First-principles data

TaP (space group I41md, #109) was studied in DFT-LDA, where its minimum optical phonon frequency ω_min at the Γ point (imaginary modes negative) equals 145.8 1/cm.
Within RPBE, Ti2YLaO6 (space group P4/mmm, #123) is found to have a density of states within about 0.2 eV of the Fermi energy of 0.437 states/eV per atom.
AlScN2 (space group P4/mmm, #123) (at 6 GPa) was studied in MS2, where its calculated min. direct gap equals 1.073 eV.
Within GGA-PBE, Al2LuYO6 (space group R3, #146) (on the lattice of LuBiAl2O6) (remark: doubtful) is found to have a hole eff. mass (directional harmonic avg.) of 1.711 m0.
Within GGA-PBEsol, Ga-I (-3.6% biaxial strain in the (001) plane) is found to have a cell volume per atom of 19 Å³ per atom. Measurements on unstrained Ga (Cmce) find a volume of 19.47 Å³/atom (diffraction).
AlAuAsI (space group R3m, #160) (+1.6% biaxial strain in the (0001) plane) was studied in PET-MAD-S 1.6 (machine-learned potential), where its strain energy per atom equals 4.214 meV/atom and its direction-averaged in-plane stress σip (positive for tension) equals 1.492 GPa.
Within GGA-PBEsol, TiSi2O6 (space group C222, #21) (-2.25% biaxial strain in the (100) plane) is found to have a me* of 2.74 m0.
Within GGA-PBEsol, SnGeSi2O8 (space group Pmmm, #47) (+0.5% uniaxial strain along [010]) is found to have a longest Ge–neighbour distance in the first coordination sphere of 1.977 Å and a strain averaged over the two transverse directions of -0.081 %.
ZnSiN2 (space group P-6m2, #187) was studied in PBE+D3(BJ), where its formation energy equals 0.4 eV/atom.
CaCuOTe (space group Pmmm) was studied in MACE-MPA-0 (machine-learned potential), where its minimum optical phonon frequency ω_min at the Γ point (imaginary modes negative) equals -177.4 1/cm.
AlInN2 (space group Cm) (-0.75% biaxial strain in the (001) plane) was studied in vdW-DF2, where its me* equals 0.19 m0.
Pt2Ru2GeSi3 (space group Pm) (+3% biaxial strain in the (001) plane) was studied in GGA-PBE, where its cell volume per atom equals 15 Å³ per atom.
Within HSE06@PBE, a nanosheet of BiOCl is found to have a calculated band-gap energy of 3.8 eV.
Ni5PtCo2 (space group P4/mmm, #123) was studied in EAM (force field), where its G_VRH equals 71.27 GPa, its Young's modulus (Voigt–Reuss–Hill average) equals 190.0 GPa, its elastic constant C11 equals 245.6 GPa, its elastic constant C12 equals 166.3 GPa, its elastic constant C13 equals 162.6 GPa and its elastic constant C33 equals 232.0 GPa.
Within GGA-PBEsol, Si3Ge2Sn (space group Imm2, #44) (-2.4% biaxial strain in the (001) plane) is found to have a strain energy per atom of 11.53 meV/atom and a direction-averaged in-plane stress σip (positive for tension) of -3.374 GPa.
La5N4Sb (space group C2/m, #12) (-1.5% biaxial strain in the (010) plane) was studied in PET-OMat-S (machine-learned potential), where its strain energy per atom equals 3.490 meV/atom and its direction-averaged in-plane stress σip (positive for tension) equals -1.518 GPa.